Relaxed structures from a DFT study of Sb on W's site in WO3 (P21/c)

They can include metastable forms and reference structures, such as a clean host or a free molecule. Learned potentials proposed many of the starting structures, and made any amorphous part.

A periodic cell (O48SbW15, charge +2, atomic moments summing to 0.9 μB), relaxed in r2SCAN with forces of up to 0.24 eV/Å left:
64
Lattice="0 -10.3897 0 10.5708 0 0.0118 5.0934 -5.1948 7.7434" pbc="T T T"
O 9.316 -6.856 0.027
O 4.056 -1.635 0.025
O 9.187 -1.542 0.038
O 3.836 -6.798 0.084
O 2.395 -9.603 0.603
O 2.304 -10.636 1.513
O 7.671 -5.366 1.512
W 6.478 -9.155 1.649
W 1.194 -3.942 1.638
W 6.574 -3.919 1.645
O 7.641 -10.54 1.722
O 4.937 -10.162 1.665
O 10.211 -10.065 1.654
O 2.384 -5.333 1.739
O 5.026 -4.933 1.672
O 10.236 -4.906 1.672
O 8.03 -7.944 2.148
O 5.414 -7.533 2.12
O 8.062 -2.768 2.12
O 2.77 -2.726 2.116
O 10.734 -2.308 2.137
W 4.007 -11.807 2.194
W 9.227 -11.679 2.197
Sb 11.677 -8.997 2.223
O 10.773 -7.35 2.165
W 3.918 -6.494 2.205
W 9.1 -6.5 2.163
O 5.511 -2.381 2.291
O 2.768 -7.984 2.377
O 6.572 -4.356 3.698
O 6.419 -9.339 3.793
O 11.73 -4.113 3.802
O 9.138 -11.382 3.92
O 3.815 -11.343 3.881
O 3.944 -6.086 3.917
O 9.064 -6.127 3.869
O 11.761 -9.68 3.992
W 6.595 -3.983 5.396
W 6.407 -8.964 5.512
O 10.223 -8.021 5.505
O 7.603 -7.613 5.546
O 12.884 -7.604 5.524
W 11.685 -3.753 5.519
O 4.962 -13.262 5.573
O 10.15 -13.158 5.594
O 7.534 -12.866 5.612
O 12.867 -12.76 5.563
O 4.892 -7.93 5.581
W 11.914 -9.084 5.753
W 14.536 -11.792 6.047
O 5.296 -10.579 5.992
O 7.859 -10.235 5.994
W 9.25 -6.571 6.029
O 10.604 -5.376 5.983
O 7.921 -5.081 5.966
O 13.189 -4.991 5.992
W 9.081 -11.573 6.12
O 13.233 -10.223 6.141
W 14.41 -6.329 6.086
O 10.556 -10.559 6.2
O 5.347 -5.297 6.17
O 11.648 -13.972 7.681
O 6.378 -8.776 7.667
O 11.632 -8.634 7.671

A periodic cell (O48SbW15, charge +1), relaxed in r2SCAN with forces of up to 0.30 eV/Å left:
64
Lattice="0 -10.3897 0 10.5708 0 0.0118 5.0934 -5.1948 7.7434" pbc="T T T"
O 6.601 -3.602 0.038
O 4.032 -6.905 0.15
O 9.288 -6.769 0.082
O 4.023 -1.614 0.066
O 7.601 -10.679 1.497
W 6.544 -9.253 1.638
O 2.332 -10.716 1.668
O 2.396 -5.516 1.67
O 4.958 -4.986 1.716
W 1.313 -4.085 1.655
O 4.974 -10.161 1.773
O 10.086 -10.055 1.753
Sb 1.329 -9.076 1.8
O 7.67 -5.355 1.806
O 10.303 -4.994 1.783
W 6.461 -3.958 1.766
W 9.224 -1.572 1.83
O 8.068 -8.03 2.103
O 10.752 -2.421 2.148
W 3.824 -11.756 2.21
O 10.763 -7.54 2.244
W 4.011 -6.606 2.245
W 9.176 -6.589 2.227
O 2.798 -2.89 2.154
O 5.429 -2.388 2.21
O 2.912 -8.052 2.269
O 5.518 -7.55 2.274
O 8.052 -2.786 2.365
O 9.616 -10.549 3.085
O 6.573 -9.434 3.807
O 11.835 -9.416 3.846
O 3.784 -11.397 3.927
O 9.106 -6.255 3.95
O 11.846 -4.221 3.852
O 3.861 -6.117 3.962
O 6.455 -4.203 3.951
O 10.155 -13.135 5.403
O 7.648 -12.752 5.518
W 6.444 -9.021 5.514
O 4.933 -8.012 5.497
W 11.679 -3.782 5.542
O 4.883 -13.194 5.589
O 12.848 -12.802 5.638
W 11.749 -9.013 5.585
O 10.22 -8.043 5.614
O 7.61 -7.642 5.619
O 12.88 -7.608 5.585
W 6.464 -14.131 5.68
W 14.413 -6.359 5.939
O 5.353 -10.603 6.004
O 10.633 -10.641 6.041
O 8 -10.274 6.025
O 10.632 -5.388 6.014
W 14.415 -11.615 6.106
O 13.224 -10.218 6.093
W 9.117 -6.416 6.099
O 5.338 -5.42 6.078
O 7.958 -5.035 6.082
O 13.245 -5.018 6.099
W 9.141 -11.648 6.214
O 11.552 -13.957 7.681
O 6.385 -13.93 7.666
O 6.394 -8.874 7.686
O 14.36 -6.953 7.742

A periodic cell (O48SbW15, charge +1), relaxed in r2SCAN with forces of up to 0.11 eV/Å left:
64
Lattice="0 -10.3897 0 10.5708 0 0.0118 5.0934 -5.1948 7.7434" pbc="T T T"
O 4.053 -6.811 0.041
O 9.313 -1.659 0.041
O 3.988 -1.637 0.093
O 2.391 -10.539 1.612
W 6.542 -9.183 1.647
O 7.731 -5.34 1.601
W 1.246 -4.001 1.645
O 7.7 -10.565 1.653
O 5.023 -10.178 1.748
O 10.224 -10.157 1.663
O 2.447 -5.344 1.659
O 5.05 -4.983 1.746
O 10.293 -5.037 1.683
W 6.561 -3.871 1.671
Sb 11.743 -9.015 1.909
O 2.767 -7.927 2.064
O 8.05 -7.912 2.099
O 8.006 -2.725 2.144
W 3.807 -11.699 2.165
W 9.271 -11.701 2.199
O 5.461 -7.591 2.211
W 3.992 -6.532 2.197
O 2.708 -2.751 2.188
O 5.36 -2.39 2.194
O 10.702 -2.432 2.21
W 9.14 -6.483 2.334
O 10.672 -7.494 2.523
O 6.598 -9.397 3.815
O 6.66 -4.311 3.794
O 11.813 -4.243 3.829
O 9.148 -11.359 3.916
O 3.786 -11.321 3.948
O 11.845 -9.492 3.873
O 3.867 -6.193 3.92
O 8.975 -6.033 4.008
O 4.928 -13.254 5.18
O 10.226 -13.203 5.518
W 6.512 -9.02 5.523
O 4.993 -8.002 5.531
W 11.741 -3.854 5.541
W 6.431 -3.821 5.451
O 7.603 -12.831 5.61
W 11.71 -9.012 5.611
O 10.256 -7.984 5.562
O 12.971 -7.728 5.601
O 7.654 -7.596 5.594
O 12.953 -12.896 5.652
W 3.942 -11.667 5.889
O 5.429 -10.645 5.93
O 10.678 -10.622 6.048
O 10.595 -5.404 6.042
W 9.153 -11.64 6.075
O 7.996 -10.22 6.067
W 9.055 -6.356 6.148
W 14.446 -6.441 6.087
O 5.356 -5.348 6.074
O 13.198 -5.124 6.071
O 13.319 -10.385 6.263
O 7.895 -4.974 6.274
O 15.062 -12.581 7.621
O 11.621 -13.996 7.676
O 5.772 -13.304 7.665
O 6.371 -8.802 7.678
O 11.653 -8.76 7.679

A periodic cell (O48SbW15, charge -1), relaxed in HSE06 with forces of up to 0.16 eV/Å left:
64
Lattice="0 -10.3897 0 10.5708 0 0.0118 5.0934 -5.1948 7.7434" pbc="T T T"
O 4.004 -6.74 0.037
O 9.23 -6.749 0.04
O 3.983 -1.614 0.029
O 9.245 -1.603 0.036
O 2.438 -10.637 1.675
O 7.712 -10.548 1.744
O 5.043 -10.207 1.713
O 10.262 -10.209 1.691
W 6.533 -9.205 1.662
Sb 1.269 -9.106 1.722
O 2.446 -5.377 1.726
O 10.335 -5.01 1.721
W 1.266 -4.007 1.661
W 6.55 -3.898 1.722
O 7.732 -5.314 1.786
O 5.063 -5.002 1.777
O 2.813 -7.962 2.134
O 5.461 -7.597 2.146
O 10.705 -7.559 2.143
O 5.405 -2.396 2.139
W 3.842 -11.753 2.194
W 9.289 -11.73 2.198
O 8.027 -7.947 2.152
W 3.978 -6.561 2.205
W 9.172 -6.565 2.21
O 2.761 -2.819 2.182
O 8.035 -2.715 2.157
O 10.738 -2.431 2.152
O 6.487 -9.374 3.833
O 11.788 -9.381 3.811
O 11.768 -4.198 3.845
O 3.85 -11.386 3.901
O 9.223 -11.404 3.913
O 3.894 -6.233 3.917
O 9.169 -6.229 3.922
O 6.499 -4.134 3.921
W 6.46 -9.005 5.536
W 11.74 -9.005 5.54
W 11.741 -3.816 5.547
O 4.899 -13.156 5.574
O 10.222 -13.196 5.613
O 7.645 -12.785 5.57
O 12.894 -12.832 5.588
O 4.941 -7.998 5.6
O 10.231 -8.009 5.59
O 7.624 -7.642 5.578
O 12.901 -7.648 5.591
W 6.452 -14.14 5.657
O 5.322 -10.571 6.025
O 10.628 -10.576 6.021
O 7.938 -10.241 6.001
O 13.201 -10.246 6.005
O 5.315 -5.386 6.037
O 10.623 -5.394 6.035
O 7.948 -5.064 6.015
O 13.209 -5.063 6.011
W 9.139 -11.604 6.069
W 14.415 -11.604 6.076
W 9.128 -6.404 6.077
W 14.428 -6.409 6.082
O 6.426 -13.953 7.602
O 11.696 -14.029 7.697
O 6.424 -8.836 7.697
O 11.687 -8.831 7.733

A periodic cell (O48SbW15, charge +3), relaxed in HSE06 with forces of up to 0.26 eV/Å left:
64
Lattice="0 -10.3897 0 10.5708 0 0.0118 5.0934 -5.1948 7.7434" pbc="T T T"
O 9.284 -1.587 0.029
O 4.016 -6.837 0.079
O 9.282 -6.718 0.053
O 1.335 -6.678 0.983
O 2.378 -10.709 1.511
W 6.507 -9.226 1.639
O 7.683 -10.64 1.737
O 5.023 -10.201 1.736
O 10.267 -10.115 1.707
O 2.123 -5.788 1.726
O 7.569 -5.426 1.747
O 4.955 -4.969 1.714
W 11.654 -3.865 1.696
W 6.413 -3.828 1.7
O 10.217 -4.936 1.768
O 11.056 -7.412 1.862
O 8.153 -8.052 2.048
O 10.784 -2.341 2.043
W 3.773 -11.795 2.123
O 5.566 -7.582 2.144
W 8.962 -6.465 2.11
O 2.835 -2.947 2.063
O 8.077 -2.812 2.075
O 5.452 -2.352 2.109
W 9.151 -11.693 2.167
Sb 11.9 -9.268 2.163
O 2.947 -8.177 2.186
W 4.035 -6.662 2.175
O 6.482 -4.183 3.73
O 3.748 -11.46 3.822
O 6.568 -9.371 3.795
O 9.113 -6.287 3.839
O 11.839 -4.185 3.767
O 9.192 -11.508 3.884
O 3.944 -6.26 3.864
O 11.773 -9.568 3.995
W 6.44 -3.828 5.422
W 6.624 -9.175 5.52
W 11.903 -3.969 5.508
O 10.284 -13.198 5.621
O 12.945 -12.877 5.597
O 5.014 -7.99 5.632
O 10.254 -7.957 5.586
O 7.659 -7.68 5.617
O 12.936 -7.663 5.606
O 4.988 -13.206 5.666
O 7.622 -12.915 5.67
W 11.719 -8.939 5.722
O 5.277 -10.58 5.891
O 7.928 -10.357 5.931
O 10.544 -5.353 5.91
O 13.219 -5.13 5.913
W 9.278 -11.78 6.092
W 14.364 -11.595 6.076
O 10.573 -10.564 6.113
O 13.185 -10.262 6.089
W 4.019 -6.549 6.059
W 9.062 -6.379 6.052
O 5.346 -5.321 6.091
O 7.836 -5.048 6.105
O 11.701 -14.123 7.677
O 6.416 -8.969 7.708
O 11.654 -8.798 7.701
O 9.136 -6.774 7.745

A periodic cell (O48SbW15, charge -2, net moment 1 μB), relaxed in HSE06 with forces of up to 0.16 eV/Å left:
64
Lattice="0 -10.3897 0 10.5708 0 0.0118 5.0934 -5.1948 7.7434" pbc="T T T"
O 4.037 -6.729 0.049
O 3.995 -1.615 0.043
O 9.234 -6.739 0.051
O 9.263 -1.606 0.053
O 2.434 -10.627 1.668
O 7.709 -10.553 1.734
O 5.039 -10.195 1.72
O 10.266 -10.199 1.706
W 6.536 -9.198 1.67
Sb 1.269 -9.082 1.73
O 2.438 -5.378 1.715
O 10.324 -4.995 1.726
W 1.267 -4.004 1.669
W 6.548 -3.87 1.733
O 7.716 -5.317 1.784
O 5.054 -4.984 1.795
O 2.824 -7.957 2.114
O 8.034 -7.951 2.146
O 10.706 -7.543 2.145
O 8.043 -2.72 2.149
O 5.408 -2.378 2.148
W 3.83 -11.734 2.186
W 9.295 -11.715 2.194
O 5.472 -7.588 2.161
W 3.989 -6.546 2.198
W 9.159 -6.545 2.202
O 2.764 -2.815 2.174
O 10.742 -2.421 2.167
O 6.499 -9.382 3.821
O 11.801 -9.373 3.784
O 11.78 -4.205 3.832
O 3.828 -11.38 3.89
O 9.196 -11.401 3.904
O 3.874 -6.231 3.906
O 9.149 -6.216 3.911
O 6.512 -4.117 3.916
W 6.468 -9.094 5.543
W 11.735 -9.082 5.532
O 4.969 -13.086 5.584
O 10.296 -13.131 5.616
O 12.933 -12.854 5.608
O 7.685 -12.813 5.616
O 5.007 -7.934 5.605
O 10.293 -7.939 5.584
O 7.656 -7.658 5.598
O 12.932 -7.666 5.612
W 11.75 -3.903 5.552
W 6.441 -3.854 5.673
O 5.277 -10.521 5.994
O 10.589 -10.52 5.973
O 7.926 -10.243 6.004
O 13.185 -10.241 5.995
O 5.258 -5.339 6.006
O 10.572 -5.345 6.006
O 7.93 -5.074 6.019
O 13.193 -5.074 6.015
W 9.105 -11.69 6.061
W 14.378 -11.676 6.069
W 9.092 -6.478 6.073
W 14.397 -6.497 6.078
O 6.415 -13.957 7.615
O 11.689 -14.025 7.709
O 6.416 -8.828 7.709
O 11.674 -8.823 7.748

A periodic cell (O48SbW15, charge +3), relaxed in DD-RSH-CAM with forces of up to 0.25 eV/Å left:
64
Lattice="0 -10.3897 0 10.5708 0 0.0118 5.0934 -5.1948 7.7434" pbc="T T T"
O 4.12 -1.554 0.007
O 1.162 -7.3 0.122
O 3.874 -6.776 0.071
O 9.22 -6.626 0.06
O 9.26 -1.495 0.062
O 11.137 -7.705 1.056
O 2.531 -10.629 1.385
W 6.597 -9.26 1.677
O 7.588 -5.285 1.71
O 5.045 -4.996 1.737
W 1.286 -4.072 1.691
W 6.356 -3.791 1.716
O 5.114 -10.252 1.807
O 10.352 -10.154 1.765
O 7.799 -10.563 1.868
O 2.503 -5.394 1.854
O 10.434 -5.263 1.859
O 8.147 -7.95 2.02
O 5.431 -7.635 2.01
O 2.767 -2.792 2.038
O 10.71 -2.521 2.021
W 8.889 -6.341 2.146
O 8.017 -2.766 2.106
W 9.254 -11.834 2.214
W 3.829 -11.746 2.153
W 3.969 -6.641 2.205
O 5.418 -2.35 2.234
Sb 11.99 -9.45 2.254
O 2.693 -8.035 2.27
O 6.456 -4.187 3.743
O 3.654 -11.388 3.824
O 6.532 -9.219 3.816
O 11.785 -4.083 3.838
O 9.299 -11.592 3.915
O 4.024 -6.343 3.896
O 8.968 -6.225 3.869
O 11.762 -9.582 4.069
W 6.452 -3.818 5.418
W 6.589 -9.154 5.536
O 10.289 -7.865 5.544
O 7.718 -12.991 5.602
W 11.884 -3.955 5.555
O 5.075 -13.114 5.71
O 13.022 -12.928 5.654
O 5.047 -7.924 5.749
O 7.694 -7.737 5.73
O 12.968 -7.711 5.671
O 10.372 -13.11 5.781
O 7.817 -10.427 5.844
W 11.69 -8.901 5.778
O 5.168 -10.5 5.851
O 10.467 -5.283 5.888
O 13.159 -5.194 5.858
W 9.251 -11.744 6.115
W 14.301 -11.558 6.092
O 13.071 -10.291 6.134
W 14.58 -6.508 6.113
W 9.043 -6.364 6.081
O 5.279 -5.244 6.093
O 7.765 -5.095 6.133
O 10.458 -10.454 6.17
O 11.771 -14.229 7.715
O 6.41 -9.088 7.73
O 11.577 -8.7 7.731

A periodic cell (O48SbW15, charge +3, net moment 2 μB), relaxed in DD-RSH-CAM with forces of up to 0.20 eV/Å left:
64
Lattice="0 -10.3897 0 10.5708 0 0.0118 5.0934 -5.1948 7.7434" pbc="T T T"
O 1.218 -3.908 0.014
O 6.465 -3.496 0.01
O 4.082 -1.563 0.021
O 1.299 -7.064 0.134
O 3.93 -6.802 0.113
O 9.318 -6.745 0.063
O 9.298 -1.451 0.069
O 1.019 -8.201 0.198
O 2.574 -10.539 1.408
O 7.582 -5.307 1.619
W 6.551 -9.262 1.69
W 1.239 -4.111 1.717
O 7.819 -10.561 1.837
O 5.145 -10.327 1.831
O 10.444 -10.074 1.821
O 2.517 -5.316 1.849
O 5.08 -5.047 1.807
W 6.538 -3.663 1.756
O 10.435 -5.38 1.895
O 8.144 -7.988 2.018
O 2.635 -2.738 2.038
O 5.402 -7.706 2.096
O 7.979 -2.698 2.085
O 10.607 -2.521 2.06
W 3.777 -11.773 2.162
W 9.371 -11.618 2.204
W 4.093 -6.481 2.23
W 8.852 -6.369 2.152
Sb 1.528 -9.329 2.297
O 2.544 -7.81 2.333
O 5.316 -2.448 2.258
O 6.556 -4.221 3.727
O 3.599 -11.387 3.824
O 6.557 -9.283 3.845
O 11.749 -4.1 3.845
O 9.288 -11.492 3.905
O 4.034 -6.28 3.946
O 8.873 -6.232 3.873
O 11.789 -9.63 4.102
W 6.421 -3.809 5.393
O 5.051 -13.079 5.49
O 10.31 -7.855 5.537
O 7.71 -13.011 5.644
W 6.565 -9.189 5.561
W 11.842 -3.979 5.567
O 12.999 -12.964 5.678
O 5.067 -7.895 5.741
O 12.991 -7.756 5.706
O 10.353 -13.095 5.75
W 11.683 -8.915 5.802
O 7.702 -7.795 5.761
O 5.121 -10.494 5.857
O 7.775 -10.473 5.927
O 10.416 -5.279 5.89
O 13.1 -5.225 5.886
W 14.28 -11.597 6.111
W 14.572 -6.498 6.103
W 9 -6.378 6.093
O 5.236 -5.19 6.087
O 7.721 -5.136 6.126
W 9.236 -11.752 6.156
O 10.425 -10.441 6.185
O 13.039 -10.351 6.222
O 11.7 -14.219 7.73

A periodic cell (O48SbW15, charge +2, net moment 1 μB), relaxed in DD-RSH-CAM with forces of up to 0.19 eV/Å left:
64
Lattice="0 -10.3897 0 10.5708 0 0.0118 5.0934 -5.1948 7.7434" pbc="T T T"
O 9.242 -6.719 0.027
O 9.241 -1.489 0.031
O 3.914 -6.716 0.075
O 0.698 -7.94 0.733
O 2.548 -10.561 1.408
W 6.589 -9.248 1.644
W 1.284 -4.06 1.648
O 5.121 -10.258 1.729
O 7.671 -5.27 1.7
O 10.401 -5.129 1.708
O 5.108 -4.998 1.742
W 6.437 -3.773 1.676
O 10.406 -10.272 1.787
O 7.809 -10.534 1.852
O 10.721 -7.674 1.901
O 2.514 -5.358 1.859
O 5.438 -7.637 2.007
O 8.008 -2.736 2.047
O 10.7 -2.521 2.034
W 3.825 -11.724 2.141
O 8.036 -7.913 2.062
W 8.958 -6.393 2.097
O 2.739 -2.737 2.08
O 5.399 -2.369 2.138
W 9.299 -11.787 2.208
Sb 11.979 -9.327 2.181
W 4.008 -6.597 2.209
O 2.764 -7.981 2.282
O 6.519 -4.142 3.732
O 3.736 -11.362 3.818
O 6.46 -9.277 3.807
O 9.136 -6.246 3.808
O 11.738 -4.106 3.822
O 9.253 -11.606 3.917
O 4.075 -6.281 3.904
O 11.81 -9.582 4.01
W 6.442 -3.827 5.412
W 6.54 -9.077 5.513
O 10.332 -7.902 5.531
W 11.814 -3.872 5.527
O 5.036 -13.118 5.586
O 13.004 -12.922 5.591
O 7.739 -7.753 5.591
O 13.012 -7.73 5.621
O 10.331 -13.13 5.739
O 7.67 -13.002 5.747
W 11.752 -8.94 5.723
O 5.073 -7.894 5.721
O 7.824 -10.419 5.848
O 5.2 -10.505 5.92
O 10.514 -5.315 5.929
O 13.173 -5.177 5.855
W 9.096 -6.393 6.038
O 7.801 -5.146 6
W 9.19 -11.673 6.114
W 14.367 -11.591 6.07
O 10.487 -10.481 6.111
O 13.106 -10.331 6.098
W 14.526 -6.426 6.092
O 5.299 -5.216 6.137
O 11.793 -14.189 7.685
O 6.499 -8.999 7.694
O 11.625 -8.742 7.679
O 9.151 -6.782 7.712

A periodic cell (O48SbW15, charge +1), relaxed in DD-RSH-CAM with forces of up to 0.21 eV/Å left:
64
Lattice="0 -10.3897 0 10.5708 0 0.0118 5.0934 -5.1948 7.7434" pbc="T T T"
O 9.188 -1.44 0.045
O 3.902 -6.638 0.099
O 2.101 -9.495 0.431
O 2.283 -10.586 1.436
O 4.962 -10.166 1.734
W 6.474 -9.154 1.659
O 7.757 -5.269 1.721
W 1.221 -3.954 1.653
W 6.58 -3.904 1.663
O 7.652 -10.475 1.83
O 10.227 -10.154 1.837
O 2.469 -5.247 1.834
O 5.109 -4.97 1.78
O 10.34 -5.001 1.768
O 10.694 -7.514 1.946
O 7.974 -7.879 2.036
O 2.653 -2.63 2.03
W 3.928 -11.754 2.133
Sb 11.762 -9.037 2.095
O 5.376 -7.57 2.082
W 9.139 -6.539 2.138
O 7.929 -2.653 2.052
O 5.355 -2.402 2.118
O 10.615 -2.41 2.086
W 9.229 -11.673 2.228
O 2.726 -7.852 2.348
W 3.933 -6.501 2.251
O 3.801 -11.444 3.836
O 6.42 -9.226 3.818
O 9.179 -6.342 3.844
O 6.514 -4.096 3.789
O 11.726 -4.026 3.835
O 9.122 -11.518 3.941
O 11.794 -9.471 3.93
O 3.986 -6.157 3.945
W 6.417 -8.967 5.526
W 6.628 -4.006 5.49
W 11.698 -3.759 5.537
O 12.959 -12.869 5.634
O 10.312 -7.983 5.592
O 7.697 -7.736 5.644
O 12.974 -7.691 5.631
O 5.067 -13.181 5.746
O 10.248 -13.102 5.687
W 11.92 -9.107 5.702
O 4.988 -7.865 5.673
O 7.649 -12.983 5.814
O 7.897 -5.228 5.768
O 5.212 -10.506 5.899
O 7.786 -10.344 5.932
O 10.561 -5.333 5.924
O 13.144 -5.077 5.936
W 3.975 -11.784 6.019
O 13.148 -10.323 6.007
W 9.279 -6.575 6.013
W 9.078 -11.57 6.135
O 10.493 -10.502 6.056
W 14.406 -6.332 6.103
O 5.293 -5.254 6.112
O 11.648 -14.089 7.698
O 14.364 -11.881 7.738
O 6.368 -8.91 7.689
O 11.667 -8.822 7.675
O 9.157 -6.737 7.726

A periodic cell (O48SbW15, net moment 1 μB), relaxed in DD-RSH-CAM with forces of up to 0.12 eV/Å left:
64
Lattice="0 -10.3897 0 10.5708 0 0.0118 5.0934 -5.1948 7.7434" pbc="T T T"
O 3.98 -6.679 0.016
O 9.208 -6.645 0.034
O 3.96 -1.501 0.009
O 9.272 -1.494 0.012
W 6.536 -9.217 1.655
W 1.258 -4.022 1.651
W 6.553 -3.882 1.669
O 2.497 -10.546 1.754
O 7.758 -10.503 1.798
O 5.091 -10.252 1.762
O 10.323 -10.241 1.757
O 2.487 -5.323 1.781
O 7.764 -5.27 1.82
O 5.114 -5.037 1.772
O 10.372 -5.049 1.767
Sb 11.834 -9.102 1.943
O 10.656 -7.593 2.042
O 7.992 -2.68 2.042
O 5.372 -2.438 2.016
O 2.767 -7.904 2.105
O 7.988 -7.906 2.09
O 5.42 -7.633 2.072
O 2.719 -2.754 2.1
O 10.69 -2.467 2.085
W 3.84 -11.756 2.185
W 9.291 -11.73 2.183
W 3.989 -6.554 2.188
W 9.141 -6.559 2.194
O 6.48 -9.289 3.832
O 6.463 -4.051 3.806
O 11.768 -4.11 3.842
O 3.899 -11.527 3.9
O 9.213 -11.504 3.893
O 11.757 -9.318 3.872
O 3.929 -6.288 3.896
O 9.154 -6.305 3.907
W 6.46 -9.002 5.532
W 6.481 -3.789 5.507
W 11.754 -3.807 5.541
O 7.676 -12.866 5.593
O 12.957 -12.883 5.636
W 11.743 -8.976 5.618
O 4.972 -7.964 5.643
O 7.65 -7.675 5.633
O 12.934 -7.676 5.645
O 5.002 -13.161 5.748
O 10.274 -13.153 5.659
O 10.261 -7.955 5.663
O 7.892 -10.299 5.921
O 13.174 -10.286 5.928
O 13.173 -5.113 5.933
O 5.28 -10.545 5.962
O 10.576 -10.537 5.978
O 5.3 -5.331 5.96
O 10.55 -5.347 5.966
O 7.866 -5.074 5.964
W 9.139 -11.599 6.056
W 14.408 -11.594 6.073
W 9.113 -6.396 6.06
W 14.447 -6.39 6.06
O 11.697 -14.121 7.691
O 6.486 -14.042 7.694
O 6.414 -8.925 7.689
O 11.704 -8.908 7.675

A periodic cell (O48SbW15, charge -1), relaxed in DD-RSH-CAM with forces of up to 0.21 eV/Å left:
64
Lattice="0 -10.3897 0 10.5708 0 0.0118 5.0934 -5.1948 7.7434" pbc="T T T"
O 4.006 -6.664 0.031
O 9.23 -6.673 0.035
O 3.985 -1.539 0.024
O 9.245 -1.527 0.031
O 2.491 -10.572 1.736
O 10.315 -10.251 1.747
W 6.537 -9.209 1.666
Sb 1.271 -9.102 1.724
W 1.267 -4.01 1.664
W 6.554 -3.902 1.722
O 7.756 -10.495 1.804
O 5.092 -10.249 1.76
O 2.489 -5.325 1.784
O 7.776 -5.263 1.839
O 10.381 -5.053 1.767
O 5.11 -5.04 1.823
O 2.766 -7.907 2.074
O 7.984 -7.895 2.097
O 5.415 -7.637 2.095
O 10.654 -7.605 2.086
O 2.717 -2.767 2.128
O 7.992 -2.665 2.104
O 10.689 -2.472 2.099
O 5.363 -2.437 2.094
W 3.844 -11.754 2.195
W 9.287 -11.733 2.198
W 3.976 -6.563 2.202
W 9.169 -6.568 2.207
O 6.48 -9.3 3.839
O 11.784 -9.303 3.809
O 3.859 -11.459 3.899
O 9.226 -11.478 3.907
O 3.9 -6.307 3.909
O 9.173 -6.304 3.915
O 6.492 -4.069 3.93
O 11.763 -4.123 3.851
W 6.462 -9.004 5.54
W 11.744 -9.003 5.537
O 4.945 -13.115 5.629
O 12.94 -12.885 5.645
O 7.692 -12.841 5.628
O 10.28 -7.967 5.636
O 7.669 -7.696 5.634
O 12.946 -7.702 5.642
W 11.745 -3.815 5.551
W 6.456 -14.143 5.663
O 10.271 -13.154 5.664
O 4.988 -7.957 5.652
O 7.891 -10.295 5.946
O 13.152 -10.3 5.948
O 5.272 -10.528 5.98
O 10.579 -10.532 5.971
O 10.573 -5.352 5.986
O 5.263 -5.345 5.987
O 7.902 -5.117 5.959
O 13.161 -5.118 5.954
W 9.136 -11.6 6.067
W 14.409 -11.6 6.073
W 9.122 -6.4 6.073
W 14.423 -6.406 6.077
O 6.428 -14.033 7.606
O 11.696 -14.105 7.703
O 6.422 -8.91 7.702
O 11.688 -8.899 7.741

A periodic cell (O48SbW15, charge -2, net moment 1 μB), relaxed in DD-RSH-CAM with forces of up to 0.17 eV/Å left:
64
Lattice="0 -10.3897 0 10.5708 0 0.0118 5.0934 -5.1948 7.7434" pbc="T T T"
O 9.224 -6.654 0.042
O 4.05 -6.645 0.039
O 6.576 -3.699 0.018
O 3.996 -1.538 0.035
O 9.267 -1.526 0.045
O 2.482 -10.565 1.738
W 6.539 -9.202 1.677
Sb 1.268 -9.075 1.736
W 1.266 -4.006 1.673
W 6.547 -3.868 1.736
O 7.75 -10.507 1.793
O 5.085 -10.238 1.769
O 10.319 -10.242 1.773
O 2.475 -5.332 1.773
O 7.752 -5.277 1.841
O 5.092 -5.019 1.849
O 10.364 -5.032 1.775
O 2.782 -7.904 2.037
O 7.993 -7.907 2.089
O 5.429 -7.626 2.106
O 10.655 -7.581 2.073
O 2.724 -2.766 2.112
O 8.006 -2.68 2.092
O 10.697 -2.461 2.114
O 5.372 -2.417 2.099
W 3.828 -11.732 2.184
W 9.292 -11.72 2.192
W 3.987 -6.548 2.193
W 9.148 -6.544 2.196
O 6.49 -9.308 3.83
O 11.8 -9.279 3.778
O 11.775 -4.13 3.841
O 3.838 -11.461 3.885
O 9.195 -11.484 3.898
O 3.875 -6.315 3.897
O 9.157 -6.295 3.902
O 6.505 -4.043 3.932
W 6.47 -9.1 5.546
W 11.739 -9.082 5.524
O 10.352 -7.885 5.638
W 11.754 -3.908 5.555
O 10.353 -13.077 5.673
O 5.025 -13.031 5.654
O 7.739 -12.871 5.686
O 12.985 -12.911 5.665
O 5.061 -7.882 5.664
O 7.708 -7.716 5.654
O 12.983 -7.723 5.671
W 6.445 -3.864 5.682
O 5.221 -10.466 5.944
O 10.537 -10.462 5.907
O 7.875 -10.299 5.948
O 13.13 -10.295 5.928
O 5.2 -5.289 5.948
O 10.516 -5.292 5.955
O 7.881 -5.13 5.959
O 13.142 -5.131 5.958
W 9.11 -11.695 6.059
W 14.377 -11.679 6.066
W 9.089 -6.481 6.068
W 14.401 -6.5 6.075
O 6.411 -14.058 7.622
O 11.687 -14.106 7.717
O 6.412 -8.905 7.716
